Calculated properties

Q: What does r2SCAN+D4 give for Cs4TlF5 (space group I4) (remark: without LO-TO splitting)?
A: The maximum zone-center phonon frequency (no LO-TO splitting) is 224 1/cm.

Q: What does LDA give for monoclinic Ag₂In₂SSe₃ (space group C2)?
A: The atomic volume is 26 A^3/atom.

Task: estimate the HSE06 result for orthorhombic Rb₂GeClBr₃ (space group Immm).
Answer: theoretical minimum direct band gap 1.835 eV

Task: estimate the r2SCAN+rVV10 result for monoclinic Sc₃BiSeTe₅ (space group Cm) (-2% biaxial strain in the (100) plane).
Answer: maximum distance from Se to its first-shell neighbors 3.310 Å and ε_⊥ (normal to the (100) plane) 1.438 %

Q: What does r2SCAN give for tetragonal AlPS₄ (space group I4̄) (+0.5% biaxial strain in the (001) plane)?
A: The ε_⊥ (normal to the (001) plane) is -0.523 %.

Task: estimate the PBEsol result for rhombohedral Na₂Li₂CaP₂ (space group R3̄m) (-1.6% uniaxial strain along [1-100]).
Answer: E(ε) − E(0) 1.279 meV atom⁻¹ and uniaxial stress (tension positive) -1.359 GPa

Task: estimate the MS2 result for trigonal SrCoO₆Cl (space group P312).
Answer: atomic volume 12 A^3/atom

Q: What does r2SCAN give for tetragonal Ca₄La₄IrRu (space group I4/mmm) (remark: without LO-TO splitting)?
A: The maximum zone-center phonon frequency (no LO-TO splitting) is 209 1/cm.

Task: estimate the GW (G0W0@r2SCAN) result for monoclinic Pb₃Ge₃S₂Se₂Te₂ (space group Cm).
Answer: theoretical band gap E_g 0.9 eV

Task: estimate the r2SCAN result for rhombohedral Cd₃Zn₂Te₅ (space group R3m) (-1.5% uniaxial strain along [11-20]).
Answer: theoretical minimum direct band gap 1.148 eV
As measured, Zn0.40Cd0.60Te (alloy, F-43m) has a band gap of 1.84 eV (film, 4.5 K, exciton photoluminescence plus binding energy).

Task: estimate the r2SCAN result for orthorhombic GeSiC (space group Imm2) (+3% uniaxial strain along [100], other dimensions held).
Answer: lowest zone-center optical phonon frequency (negative if imaginary) 137.2 1/cm

Q: What does SOGGA give for tetragonal YNiHgSi₂ (space group I4̄m2) (remark: without LO-TO splitting)?
A: The maximum zone-center phonon frequency (no LO-TO splitting) is 490 1/cm.

Q: What does PET-OMat-S (machine-learned potential) give for hexagonal RhZn₂Ga (space group P6₃/mmc)?
A: The bulk elastic modulus is 110 GPa.

Task: estimate the LDA result for monoclinic Hg₄Se₂STe (space group Pm).
Answer: atomic volume 28 A^3/atom

Task: estimate the HSE06 result for orthorhombic ScRhZnAu (space group Pmmm).
Answer: electronic DOS in a window of about ±0.2 eV centered on the Fermi energy 0.366 states/eV per atom and average v_F 6.172 10⁵ m/s

Q: What does r2SCAN give for rhombohedral NaInSeTe (space group R3m)?
A: The formation energy from the elements is -0.8 eV atom⁻¹.